Formula	Space group	Case	measured	Theory	Remark	Result
monoclinic hafnia	-	magnesium–hydrogen defect pair (Mg_Hf–H_i)	-	r²SCAN	-	metastable transition level above valence band (0/-1) 0.08 eV; metastable transition level above valence band (-2/-3) 2.74 eV
RhPSe	P213	Se vacancy	-	r²SCAN with HSE06 band edges	further charges may be stable	transition level above valence band (+2/+1) 0.58 eV; transition level below conduction band (+2/+1) 1.27 eV; transition level above valence band (+1/0) 0.75 eV; transition level below conduction band (+1/0) 1.10 eV; transition level above valence band (0/-1) 1.49 eV; transition level below conduction band (0/-1) 0.36 eV
Rh2O3(II)-type iron(III) oxide(001) slab	Pbcn	terminated by half a layer of O, with O and Fe beneath, from the bulk band edges	Fe2O3 (hematite (alpha, corundum type), R-3c): ionisation energy = 6.6 eV (film, photoelectron spectroscopy)	HSE06	-	ionization energy 7.65 eV
diamond cubic Si	Fd-3m	Zn on Si's site next to a vacancy of Si	-	HSE06	the host may rearrange around v_Si(-2)	binding energy (positive if they attract) (Fermi level at the conduction band's bottom) 1.10 eV